Computed values

Compound	Space group	System	observed	Method	Remark	Result
Cd4HgSe5	I-4	-	-	PET-OMAD-S (machine-learned potential)	-	elastic stiffness c44 21.97 GPa; Voigt-Reuss-Hill Poisson ratio ν_VRH 0.368; aggregate compressional wave velocity VP 3.401 km/s; transverse elastic wave velocity in the polycrystal 1.555 km/s; Debye temperature ΘD from the average sound velocity 171.3 K
BiZnAgO₄	I-4	-	-	DFT-PBEsol	-	average DOS within approximately ±0.2 eV of the Fermi level 0.302 states/eV per atom
Ca3SnF2	Cmcm	-	-	PET-MAD-S 1.6 (machine-learned potential)	-	ΔHf -2.5 eV/atom
Zn₃Hg₂S₄Se	Imm2	-	-	DFT-r2SCAN	-	hole effective mass (harmonic mean over directions) 0.282 m0
3R-AlAgO₂	-	-	band gap = 3.2 eV (3-layer polytype, powder, diffuse reflectance)	DFT-HSE06	-	calculated E_gap 2.8 eV
HfNb2C3	P-3m1	-	-	DFT-HSE06	-	calculated E_gap 0.0 eV
MoSi2-type AlAu₂	I4/mmm	under biaxial strain of +1% in the (001) plane, other dimensions fixed	-	DFT (LDA)	-	average DOS within approximately ±0.2 eV of the Fermi level 0.235 states/eV per atom; ⟨vF⟩ 11.75 10⁵ m/s; strain-induced change in total energy 3.270 meV atom⁻¹; average in-plane stress (tensile positive) 3.135 GPa
TeS2	C2	+3.6% biaxial strain in the (100) plane	-	r2SCAN+D3(BJ)	-	unit cell dimension c 5.080 angstrom; mass density 3.864 g/cm3; average nearest-neighbor distance ⟨dNN⟩ 2.207 angstrom; minimum first-shell distance around S 2.074 angstrom; longest S bond length in the first coordination shell 2.074 angstrom; lattice strain perpendicular to the (100) planes -5.465 %
Mo₃Ti₃C₄N₂	P4mm	-	-	r2SCAN+SOC	-	volume 10 A^3/atom
Be₂SSe	P-4m2	uniaxially strained by +1.6% along [110], zero transverse strain	-	r2SCAN0	-	calculated direct band gap 4.583 eV
TaScLu₅O₁₂	P1	-	-	DFT-PBEsol	-	bulk modulus 169 GPa
AlCd₂AgTe₄	I-42m	-1.5% equibiaxial strain in (001)	-	DFT-r2SCAN	without LO-TO splitting	maximum zone-center phonon frequency (no LO-TO splitting) 299 cm-1
Cu₄PtSr	P-6m2	-	-	DFT-PBEsol	without LO-TO splitting	maximum zone-center phonon frequency (no LO-TO splitting) 244 cm-1
Al2SeS	R3m	-	-	PBEsol+D3	-	bulk modulus 35 GPa
Al₂Te₅	I4/m	-	-	DFT-PBEsol	-	static relative permittivity 21
Zn₂SSe	P6₃mc	-	-	DFT-r2SCAN	-	cell parameter a 3.904 angstrom; unit cell dimension c 12.80 angstrom; mass density 4.752 g/cm3; average nearest-neighbor distance ⟨dNN⟩ 2.362 angstrom